DFT results

HSE run on Cs2LuScSe4 in R-3m finished: volume per atom = 30 Å³ per atom
PET-OMat-S (machine-learned potential) run on Se in Pm-3m, at 1.5 GPa finished: volume per atom = 22 Å³ per atom; vs experimental value: Se (P21/c) at ambient pressure: volume 29.81 Å³/atom (299 K, diffraction)
PET-OMat-S (machine-learned potential) run on Nb2MoIr3Co6 in Pmmm, -2.4% (001) biaxial strain finished: volume per atom = 13 Å³ per atom
GGA-PBEsol run on TiIrGe in P-6m2 finished: volume per atom = 15 Å³ per atom
r²SCAN run on pyrite-type GeN2 in Pa-3 finished: volume per atom = 9 Å³ per atom
HSE run on La4CoAg2 in C2/m, at 6 GPa finished: volume per atom = 25 Å³ per atom
PET-OMAD-S (machine-learned potential) run on Sn3Cd3Se5Te in P4mm finished: volume per atom = 25 Å³ per atom
r²SCAN run on CuIn2Bi in R3m, +1.2% biaxial strain in the (0001) plane finished: volume per atom = 25 Å³ per atom